DFT results

evGW0@r2SCAN run on Be2SnSiAs4 (I-4), +1.6% biaxial strain in the (110) plane finished: calculated energy band gap = 1.29 eV
HSE run on boehmite (HAlO₂) (#36) finished: calculated energy band gap = 7.34 eV
HISS run on GeO₂ (#119) finished: calculated energy band gap = 7.04 eV [observed: GeO2 (rutile, P42/mnm): band gap = 4.68 eV]
vdW-DF3-opt2 run on ScAsO₄ (#65) finished: calculated energy band gap = 0.63 eV
HSE12 run on FeVSb (#194) finished: calculated energy band gap = 0.00 eV
GGA-PBEsol run on Sn₂MgS₃ (#139) finished: calculated energy band gap = 0.28 eV
GGA-PBEsol run on Ga₂In₃P₅ (#160) finished: calculated energy band gap = 0.57 eV
r²SCAN run on WTiGeSi₃ (#99) finished: calculated energy band gap = 0.00 eV
HISS run on Al₂CuAg (#139), on the lattice of AgCuZn2 finished: calculated energy band gap = 0.00 eV
r²SCAN run on V₂MgO₆ (#12), -0.8% biaxial strain in the (001) plane (remark: doubtful: this method may have relaxed the cell to another structure than the given one) finished: calculated energy band gap = 2.98 eV
HSE run on bromellite (BeO) finished: calculated energy band gap = 9.53 eV [observed: band gap = 10.6 eV (wurtzite)]
CAM-B3LYP run on Al₄InAs₂Sb₃ (#8), -2% uniaxial strain along [010] finished: calculated energy band gap = 4.32 eV
DD-r2SCANH run on Sr₅SSe₄ (#139), at 4 GPa finished: calculated energy band gap = 3.67 eV
TPSS run on InTaS₂ (#187) finished: calculated energy band gap = 0.00 eV
GGA-PBEsol run on CoRh₂Mo₃ (#187) finished: calculated energy band gap = 0.00 eV
rev-vdW-DF2 run on Ca4Cu3AuGa2 (Cm), +2% biaxial strain in the (001) plane finished: calculated energy band gap = 0.00 eV